DFT results

formula; symmetry; expt.; theory; volume per atom [Å^3/atom]
Bi2CoFeO6; Pmn2_1; -; r2SCAN+U; 13
PbThO3; Pm-3m; -; DFT-r2SCAN; 19
PrMgPb7; F-43m; -; r2SCAN+rVV10; 30
BaCdSe2; Pnma; -; r2SCAN+rVV10; 30
BaInBi2; Imm2; -; DFT-PBE; 36
NaLi2BeAlS4; C2; -; r2SCANh; 19
KSrCuWO6; F-43m; -; DFT-r2SCAN; 12
Fe2AsF3; P-1; -; r2SCAN+U; 18
CoRh2Se4; Fd-3m; -; r2SCAN+rVV10; 19
Ca3Au3Sb4; I-43d; -; DFT-PBE; 26
CsTl2F7; I4/mmm; -; DFT-r2SCAN; 16
Gd7P3Se6; P-31m; -; DFT-PBE; 28
W4Si8N16Se3; P-1; -; r2SCAN+rVV10; 13
RaPoF6; R-3m; -; DFT-r2SCAN; 17
BaCdSbF; P4/nmm; volume = 25.53 Å³/atom (200 K, diffraction); r2SCAN+rVV10; 26
Ti6Al2CO; P4/mbm; -; DFT-r2SCAN; 14
ReAlGe; P4/nmm; -; DFT-r2SCAN; 14
BaOs2As2; I4/mmm; -; DFT-PBE; 22
LiPt2AlO6; C2/m; -; r2SCAN+rVV10; 11
K8Au7; Pm-3m; -; DFT-PBE; 35
KPrGeSe4; P2_1; volume = 29.20 Å³/atom (298 K, diffraction); DFT-PBE; 31
BiMnO(BO3); Pnma; -; r2SCAN+U; 13
NaUO3 (sodium uranate(V)); Im-3; NaUO3 (Pnma): volume = 14.14 Å³/atom (diffraction); DFT-r2SCAN; 14
Ni2AuSn2Sb2; R-3m; -; DFT-r2SCAN; 20
KLaNbMoO6; P2_1; -; DFT-r2SCAN; 13
K4Ni3FeO8; P2; -; r2SCAN+U; 14
NaGaTeO5; P-1; -; DFT-r2SCAN; 13
LiTiOF3; P1; -; DFT-r2SCAN; 13
LuOF (lutetium oxyfluoride); R-3m; -; r2SCAN+rVV10; 12
Hf4CoP; Fdd2; -; DFT-r2SCAN; 18
BaAg6O8; Fm-3m; -; DFT-r2SCAN; 17
NaNi2TeO6; C2; -; r2SCAN+U; 13